DFT results

HSEsol predicts that Ga1 In1 N3 Y1 in P2$_{1}$ has a theoretical smallest direct gap of 2.748 eV.

PBE0 predicts that a neutral vacancy on the Cs sublattice in B3 Cs1 H8 in Cmcm (cell size N$_{atoms}$ = 72) has a theoretical widest gap near the Fermi level of 5.116 eV, a theoretical gap between filled and empty levels of 2.106 eV, a net spin moment of the cell of 1 μB and a largest spin moment on one atom of 0.079 μB.

PET-OMat-S (machine-learned potential) gives substitutional Pd (12-fold site) in A15 W (1/32 substitution) a substitution energy of 0.36 eV.

HSEsol gives a (0 1 0) slab of Hf1 Ir1 Nb2 O8 in Cmmm (10.2-Å-thick slab) (remark: doubtful: the run may have ended in a false, metastable or unconverged electronic or spin state) a work function of 4.44 eV.

HSE06 predicts that a (0 1 0) slab of As1 Mo2 S2 in P2$_{1}$/m (6.3-Å-thick slab) has a theoretical band gap of 0.00 eV.

r2SCAN predicts that a Sn substitutional on Nb in Al1 Nb1 O6 Sr2 in Fm$\bar{3}$m (1/4 substitution) (remark: doubtful) has a net spin moment of the cell of 0.330 μB and a largest spin moment on one atom of 0.030 μB.

SCAN gives a neutral vacancy on the Rh sublattice in Pd1 Rh2 Sn1 in I4/mmm (relative to the pure elements, supercell of 32 atoms) (remark: doubtful: it includes the strain energy of another functional's geometry) a formation energy of 0.52 eV.

MACE-MPA-0 (machine-learned potential) gives La2O3 in Pnma a volume of 16.0 Å³/atom. Experimentally, La2O3 (Ia-3) has a volume of 18.62 Å³/atom (diffraction).

HSE06 predicts that a thin (001)-oriented layer of Co2 Sc3 Zr2 (film thickness ~15 Å, plane indexed on the ordered lattice, Lu replacing the outermost Sc atoms) has a theoretical band gap of 0.00 eV.

HSE06 predicts that P substituting for S (site 5 of 5) in Pb7S5SeTe in Imm2 (20% P) has a theoretical widest gap near the Fermi level of 0.359 eV and a theoretical gap between filled and empty levels of 0.000 eV.

r2SCAN gives a (1 0 0) slab of Ag1 Ga2 Pt2 in P4/mbm (7.4-Å-thick slab) a density of states within about 0.2 eV of the Fermi level of 0.306 states/eV per atom.

TM predicts that a neutral Hf vacancy in HfAuAl in P-6m2 (36-atom cell) (remark: doubtful) has a density of states within about 0.4 eV of the Fermi level of 0.544 states/eV per atom.